Calculated properties

Q: What does r2SCAN meta-GGA give for the calcium scandate (311) surface (space group Fd-3m)?
A: The surface energy σ is 1.4 J m-2.

Q: What does DFT-LDA give for LaPt2Au3 (space group Imm2)?
A: The average volume per atom is 18 Å³ per atom.

Task: estimate the r2SCAN meta-GGA result for Y2CoCuSn2 (space group P21/m).
Answer: largest atom-resolved magnetic moment 1.59 μB, saturation magnetization 0.00 T, absolute DOS spin polarization at E_F 0.00 % and magnetic energy difference ΔE = E_other − E_FM (lowest-energy other order) -4 meV per magnetic atom

Task: estimate the RPBE result for the Mg5RhPd5Pb (001) surface (space group Pmmm).
Answer: RPBE adsorption energy of H -0.28 eV

Task: estimate the r2SCAN+rVV10 result for the Ta3Co3Sb4 (211) surface (space group I-43d) (ISPIN = 1) (remark: may be polar).
Answer: surface energy σ 1.6 J m-2

Q: What does r2SCAN meta-GGA give for Sr5Bi2O2 (space group Pbam)?
A: The average volume per atom is 29 Å³ per atom.

Task: estimate the r2SCAN meta-GGA result for Ca2CoSi (space group P4/nmm).
Answer: E_form -0.3 eV atom⁻¹

Q: What does evGW0 give for SrCa2Al6C6 (space group Pnma)?
A: The calculated band gap is 2.5 eV.

Q: What does r2SCANh give for W24N47Cl (space group P1)?
A: The calculated E_g^SOC is 1.04 eV, the crystallographic density D_x is 5.89 g/cm³ and the formation energy ΔE_cp relative to the most competing phases is 217 meV/atom.

Q: What does r2SCAN meta-GGA give for K2TiO2(O2) (space group C2/c)?
A: The E_ST (hole) is 1.42 eV and the hole polaron level above the VBM is 2.92 eV.

Task: estimate the r2SCAN meta-GGA result for BiIn3(BO3)4 (space group R-3c).
Answer: bulk modulus 159 GPa

Q: What does r2SCAN meta-GGA give for W2Ir7Tl (space group I4/mmm)?
A: The ⟨γ⟩_Wulff is 0.75 J m-2, the percentage area of the main crystallographic form in the equilibrium habit is 79 %, the ECS flatness is 7.61, the crystal elongation from the Wulff construction is 1, the Wadell sphericity of the Wulff polyhedron is 0.51 and the formation energy at a particle size of 5 nm is 0.015 eV atom⁻¹.

Task: estimate the r2SCAN meta-GGA result for lithium gadolinium molybdate (space group P2/c).
Answer: E_form -2.6 eV atom⁻¹

Task: estimate the r2SCAN+U result for Na2Ca6Mn8H3Si15BO45 (space group P1).
Answer: average volume per atom 11 Å³ per atom

Q: What does r2SCAN meta-GGA give for nickel (space group P63/mmc)?
A: The average volume per atom is 11 Å³ per atom.
As measured, Ni (Fm-3m) has a volume of 10.94 Å³/atom (293 K, diffraction).

Q: What does r2SCAN meta-GGA give for a neutral In vacancy in Th4ZrAgIn2 (space group I4/mcm)?
A: The net moment change per monovacancy (ΔM_vac) is 0.00 μB.

Q: What does r2SCAN meta-GGA give for Fe11Si5 (space group Pm-3m)?
A: The average volume per atom is 11 Å³ per atom.

Q: What does r2SCAN meta-GGA give for LuYAl2O6 (space group Pmn21)?
A: The calculated band gap is 6.5 eV.

Q: What does r2SCAN+rVV10 give for KNaBa5Sc4Sn4 (space group I4mm)?
A: The crystallographic density D_x is 4.05 g/cm³, the formation energy ΔE_cp relative to the most competing phases is 52 meV/atom, the E_coh per atom is 3.48 eV atom⁻¹ and the electronic DOS g(E_F) is 0.55 per eV per atom.

Task: estimate the the Wannier-Mott model (on r2SCAN's masses and permittivity) result for cubic K2Sn2O3 (remark: by the Wannier-Mott model).
Answer: calculated E_b of the optical-gap exciton 0.10 eV

Task: estimate the r2SCAN meta-GGA result for Ti12In5C8 (space group P-6m2).
Answer: bulk modulus 153 GPa

Q: What does r2SCAN meta-GGA give for the (010) surface of Nb2ZnN (space group Cmcm)?
A: The surface energy σ is 1.9 J m-2.

Q: What does HSE06 hybrid DFT give for SrGaPO (space group R3m)?
A: The calculated E_g (direct) is 2.74 eV and the calculated E_g^SOC is 2.59 eV.

Q: What does r2SCAN meta-GGA give for rutile HfO2 (space group P42/mnm)?
A: The E_form is -3.8 eV atom⁻¹.
In the lab, HfO2 (monoclinic, P21/c) shows a formation enthalpy of -1144.7 kJ/mol, or -3.9547 eV/atom (298 K).

Task: estimate the r2SCAN meta-GGA result for the L21 Co2FeGe (111) surface.
Answer: vacuum work function 4.7 eV

Task: estimate the r2SCAN+rVV10 result for WZnGa2 (space group I4/mmm).
Answer: bulk modulus 172 GPa

Task: estimate the r2SCAN meta-GGA result for Ti2Co2SnTe (space group I-42d).
Answer: net spin moment 0.0 μB per atom

Task: estimate the r2SCAN meta-GGA result for the (211) surface of NiGa2 (space group I4/mmm) (no spin).
Answer: surface energy σ 1.4 J m-2

Q: What does optB86b-vdW give for DyLuCu2O4 (space group P-3m1) (remark: 4f moments left out)?
A: The net spin moment is 0.0 μB per atom.

Q: What does r2SCAN meta-GGA give for the (103) surface of Na3Sr2TaO6 (space group Fddd) (remark: on (103))?
A: The r2SCAN activation energy for H2 dissociation from the gas phase is 0 eV.

Task: estimate the r2SCANh result for AgGa15As15I (space group Cm) (ISPIN = 1).
Answer: calculated band gap 0.8 eV

Q: What does r2SCAN meta-GGA give for Co2IrPd6Pt (space group P4/nmm)?
A: The largest atom-resolved magnetic moment is 2.26 μB, the saturation magnetization is 0.00 T, the absolute DOS spin polarization at E_F is 0.00 % and the magnetic energy difference ΔE = E_other − E_FM (lowest-energy other order) is -12 meV per magnetic atom.